Simulation summary

CsRbS$_{12}$W$_{4}$ [No. 216] by DFT-LDA → volume 25.9 Å³/atom
Cl$_{5}$Li$_{2}$Lu [No. 87], -2.25% uniaxial strain along [110] by WC → energy relative to the unstrained cell 0.910 meV/atom, uniaxial stress, positive in tension -0.581 GPa
Al$_{6}$Co$_{2}$Ni [No. 123], at 4 GPa by EAM (force field) → volume 16.3 Å³/atom
rutile TiO2 [P42/mnm], -3% biaxial strain in the (001) plane, other dimensions held by HSEsol → theoretical smallest direct gap 3.386 eV; vs lab value: unstrained TiO2 (rutile, P42/mnm): smallest direct gap = 3.2 eV
NiSi (nickel monosilicide) [No. 198], on the lattice of RuSi by GGA-PBE → Poisson's ratio (Hill average) 0.235, longitudinal speed of sound in a polycrystal 3.663 km/s, transverse speed of sound in a polycrystal 2.156 km/s, elastic Debye temperature 300.4 K; vs lab value: unstrained NiSi (Pnma): Debye temperature = 497 K (single crystal, calorimetric, T^3 term of the low-temperature specific heat)
N$_{2}$WZr [No. 164] by GGA-PBE → density of states within about 0.2 eV of the Fermi level 0.303 states/eV per atom
Ga$_{6}$N$_{5}$P [No. 187] by PBE+D3(BJ) → theoretical smallest direct gap 0.252 eV
sulvanite Cu3NbS4 [P-43m], -1% uniaxial strain along [001] by DFT-LDA → volume 19.2 Å³/atom; vs lab value: unstrained Cu3NbS4 (P-43m): volume = 20.80 Å³/atom (294 K, diffraction)